Crystal	Space group	Case	Theory	Remark	Result	observed
Sr2OIBr	Ima2	-	rev-vdW-DF2	-	volume 29 Å³ per atom	-
Sc2In2YN5	R3m	-	TASK	-	electron effective mass 0.60 electron masses	-
double perovskite Ba2ScNbO6	Fm-3m	at 16 GPa	SCAN+rVV10	-	volume 13 Å³ per atom	-
In<sub>3</sub>NAsSb	P3m1	-1% strain applied along the [1-100] axis	optB86b-vdW	-	density of states within about 0.2 eV of the Fermi level 0.182 states/eV per atom	-
MgZn<sub>4</sub>Se<sub>2</sub>Te<sub>3</sub>	R3m	-	GGA-PBEsol	-	hole mass (harmonic mean over directions) 0.230 m_e	-
LaNiAuGa	R3m	-	r²SCAN	-	calculated band gap 0.0 eV	-
MoIr7	Fm-3m	-	rSCAN	-	density of states within about 0.2 eV of the Fermi level 0.792 states/eV per atom	-
RhTeS2	C2/m	-	PET-OMat-S (machine-learned potential)	-	volume 21 Å³ per atom	-
InGa<sub>3</sub>Sb<sub>4</sub>	Pm	-	GGA-PBEsol	-	elastic Debye temperature 231.1 K	-
SnGe<sub>7</sub>C<sub>4</sub>	P3m1	-0.5% strain applied along the [11-20] axis	GGA-PBEsol	without LO-TO splitting	highest zone-center phonon 664 cm⁻¹	-
BiGaO<sub>3</sub>	Cm	+1% equibiaxial strain in (001)	HSE06+BSE	-	refractive index at 589 nm with excitons 2.379	-
wurtzite gallium arsenide	P6<sub>3</sub>mc	-	r²SCAN	without LO-TO splitting	highest zone-center phonon 265 cm⁻¹	GaAs (P63mc): highest zone-centre phonon 267 cm⁻¹ (nanostructure, Raman scattering at room temperature)